* Y3NiIn3Sn2 (P-62m): SevenNet-0 (machine-learned potential) compression modulus 57 GPa
* PbCsI3 (Cmcm, orthorhombic): DFT (PBEsol) compression modulus 15 GPa; vs expt.: PbCsI3 (Pnma): bulk modulus = 14 GPa (powder, synchrotron XRD in a diamond anvil cell)
* AuPt2Fe (P4/mmm, tetragonal): DFT (PBEsol) compression modulus 224 GPa
* SnTiZr (I4/mmm, tetragonal): DFT (PBEsol) compression modulus 117 GPa
* Al2Ga3In2P7 (R3m, rhombohedral): PET-OMat-S (machine-learned potential) compression modulus 72 GPa
* Ni3Pd2Pt2Fe (P2/m, monoclinic): DFT (PBEsol) compression modulus 227 GPa
* TlOsO3 (R-3, rhombohedral): SevenNet-l3i5 (machine-learned potential) compression modulus 32 GPa
* Sn4Ti7 (R-3m, rhombohedral): DFT (PBEsol) compression modulus 116 GPa
* Ag2FeSnSeS3 (Pmn21): PET-OMat-S (machine-learned potential) (remark: not the ground state) compression modulus 52 GPa
* Zn3HgSeTe3 (R3m, rhombohedral): PET-OMat-S (machine-learned potential) compression modulus 41 GPa
* Pt7V (I4/mmm, tetragonal): DFT (PBEsol) compression modulus 282 GPa
* Ga2Ir4Ca4SiGe (I4mm, tetragonal): DFT (PBEsol) compression modulus 76 GPa
* Pb3Co2La2GeSi2 (C2, monoclinic): DFT (PBEsol) compression modulus 85 GPa
* Pt2RhTa3 (P4/mmm, tetragonal): DFT (PBEsol) compression modulus 268 GPa
* RbCdSbBr2Cl4 (C2): DFT (r2SCAN) compression modulus 14 GPa
* ordered Hg0.2Zn0.8Te (I-4m2, tetragonal): Stillinger-Weber (force field) compression modulus 49 GPa